Calculated properties

When β-ZnP₂ is calculated with LDA, the calculated E_g^dir is 0.632 eV. Experiment gives it a band gap of 1.6 eV (beta, monoclinic, exciton optical spectroscopy).
We ran LDA on a Na₆SiTe(11-20) slab (P-6m2, hexagonal) (13.3 Å film) and found that its work function φ is 2.96 eV.
When As at the O position in Li₈S₃O (Pm-3m, cubic) (1 in 4) is calculated with PBE, the a-axis length is 5.542 Å, the average nearest-neighbor distance at the 8-coordinate dopant site is 2.562 Å and the volumetric strain based on volume per atom is 4.958 %.
When a neutral vacant O site (next to 3 La and 1 Y) in La₂YLuO₆ (P3m1, trigonal) (30-atom cell, from the pure elements) is calculated with SevenNet-l3i5+D3(BJ) (machine-learned potential), the formation energy E_f is 6.63 eV.